Computed values

## ScInAl2O6 (space group R3)
MACE-MPA-0 (machine-learned potential) results
GH: 90.41 GPa
isotropic Young's modulus in the Voigt–Reuss–Hill (VRH) scheme: 234.0 GPa
c11: 328.5 GPa
c12: 141.3 GPa
c13: 110.3 GPa
c33: 325.9 GPa

## ZrTi3O8 (space group P3m1)
GGA-PBE results
formation energy from the elements: -3.07 eV/atom

## Hf2GeSiO8 (space group C2/m)
SevenNet-l3i5 (machine-learned potential) results
remark: without LO-TO splitting
maximum zone-center phonon frequency (no LO-TO splitting): 778 cm^-1

## LaRu3Pb2 (space group P6/mmm)
GGA-PBEsol results
mean atomic volume: 20.5 Å3/atom

## CuPt-ordered GaAlAs2 (space group R3m), -1.5% strain applied along the [1-100] axis
GGA-PBE results
computed band-gap energy: 0.66 eV

## cubic double perovskite Ba2MgWO6, biaxially strained by +0.8% in the (001) plane
GGA-PBEsol results
energy relative to the unstrained structure: 1.072 meV per atom
half-trace of the in-plane stress tensor (compression negative): 1.840 GPa

## ThCu2Sn2 (space group P4/nmm)
r²SCAN+SOC results
electronic density of states near the Fermi level (within about 0.2 eV): 0.250 states/eV per atom

## wurtzite AgBr (space group P6_3mc)
HSE06@PBE results
computed band-gap energy: 2.32 eV
observed: AgBr (Fm-3m): band gap = 2.5 eV (powder, UV-vis diffuse reflectance)

## rutile-type RuO2
GGA-PBEsol results
lattice constant a: 4.468 Å
lattice parameter c: 3.093 Å
density: 7.156 g/cm³
average distance from each atom to its closest neighbor: 1.934 Å
minimum first-shell coordination distance d_min of O: 1.934 Å
longest O bond length in the first coordination shell: 1.973 Å
observed: a = 4.51, c = 3.11 Å (tetragonal), density = 7200 kg/m³ (tetragonal)

## KTl2AsO4 (space group I-42m)
GGA-PBEsol results
frequency of the lowest Γ-point optical mode (negative values denote imaginary frequencies): 50.90 cm^-1

## zinc-blende CdSe (space group F-43m)
DFT-LDA results
mean atomic volume: 27.1 Å3/atom
observed: CdSe (P63mc): volume = 28.05 Å³/atom (diffraction)

## Mn4Pd2AlBi (space group Cm)
PET-OMat-S (machine-learned potential) results
remark: not the ground state
bulk modulus K: 71 GPa

## GeSc2Te4 (space group Cmme)
r²SCAN results
remark: doubtful: it includes the strain energy of another functional's geometry
energy difference ΔE with respect to the I-4m2 ordered configuration: 8.609 meV per atom

## rhombohedral CrCl3, ε = -2.25% along [11-20], all other strain components zero
r²SCAN+rVV10 results
max. atomic spin moment ms: 2.687 Bohr magnetons
energy relative to the unstrained structure: 2.764 meV per atom
longitudinal stress in uniaxial tension (+) or compression (−): -1.838 GPa
observed: unstrained CrCl3 (R-3): ordered moment = 2.86 μB (single crystal, for Cr, 5.5 K, single-crystal neutron diffraction)

## Mg6CdZnSe8 (space group Cmmm), biaxially strained by +0.5% in the (100) plane
HSE06@PBE results
computed band-gap energy: 1.06 eV

## MnS (space group R-3m), -0.8% strain applied along the [0001] axis
PBE+rVV10L+U results
mean atomic volume: 17.8 Å3/atom
observed: unstrained MnS (F-43m): volume = 21.95 Å³/atom (diffraction)

## RuFeBr6, sheet, -0.8% biaxial strain in its plane
HSE results
remark: doubtful
net magnetic moment μ: 0.50 μ_B/atom

## PtPd2NiSi4 (space group Pm), biaxially strained by -1% in the (001) plane
MACE-MPA-0 (machine-learned potential) results
energy relative to the unstrained structure: 1.946 meV per atom
half-trace of the in-plane stress tensor (compression negative): -2.218 GPa

## Li2PbTiO4 (space group I-4m2)
GLLB-SC results
computed band-gap energy: 1.27 eV

## SrPbTi2O6 (space group I-42m)
SevenNet-0 (machine-learned potential) results
mean atomic volume: 12.4 Å3/atom

## SnSi4C2Ge3 (space group Cm), biaxially strained by +1% in the (001) plane
PBE+D3 results
electronic density of states near the Fermi level (within about 0.2 eV): 0.051 states/eV per atom

## Sc4InN5 (space group C2/m)
GGA-PBE results
effective mass of electrons: 0.41 m_e

## rock-salt NbC (space group Fm-3m)
rSCAN results
formation energy from the elements: -0.72 eV/atom
observed: formation enthalpy = -139.8 kJ/mol (fcc, 298 K)

## GaAlSb2 (space group P-4m2)
PBE0 results
remark: doubtful: the step to a band edge, which was taken from another method's bands, may not hold here
computed Eg^dir: 1.602 eV